DFT results

## cubic Li2CaNi3O8 (space group P4_332)
DFT-r2SCAN results
V/N: 10.1 A^3/atom

## triclinic BiRhTi4Sn14O40 (space group P-1)
r2SCANh results
V/N: 11.6 A^3/atom

## Li2CuVO4 (space group Pmn21)
DFT-r2SCAN results
V/N: 10.8 A^3/atom

## SnV2Br6 (space group C2/m)
r2SCAN+rVV10 results
V/N: 29.1 A^3/atom

## cubic Li2PdS (space group F-43m)
DFT-r2SCAN results
V/N: 13.2 A^3/atom

## orthorhombic Pd6PtAu2Hg9 (space group Cmmm)
DFT-r2SCAN results
V/N: 17.9 A^3/atom

## monoclinic Ba2Cu5Si2 (space group C2/m)
DFT-r2SCAN results
V/N: 22.2 A^3/atom

## monoclinic Ag2CdSnS4 (space group Pm)
r2SCAN+rVV10 results
V/N: 24.4 A^3/atom

## orthorhombic Co2GaB2 (space group Immm)
DFT-r2SCAN results
V/N: 9.6 A^3/atom

## Na6CrO4(O2)2 (space group P31m)
DFT-r2SCAN results
V/N: 12.7 A^3/atom

## trigonal HfHg (space group P-3m1)
DFT-r2SCAN results
V/N: 22.1 A^3/atom

## CaGeO3 perovskite (space group Pnma)
r2SCANh results
V/N: 10.2 A^3/atom
experiment: volume = 10.32 Å³/atom (diffraction)

## cubic Nb16Co16GaGe15 (space group I-43m)
DFT-r2SCAN results
V/N: 15.2 A^3/atom

## Ti3Hg2C2 (space group R-3m)
DFT-r2SCAN results
V/N: 14.4 A^3/atom

## orthorhombic RbBiO3 (space group Pnma)
DFT-r2SCAN results
V/N: 17.6 A^3/atom

## tetragonal RbLa2O2 (space group I4/mmm)
r2SCAN+rVV10 results
V/N: 36.3 A^3/atom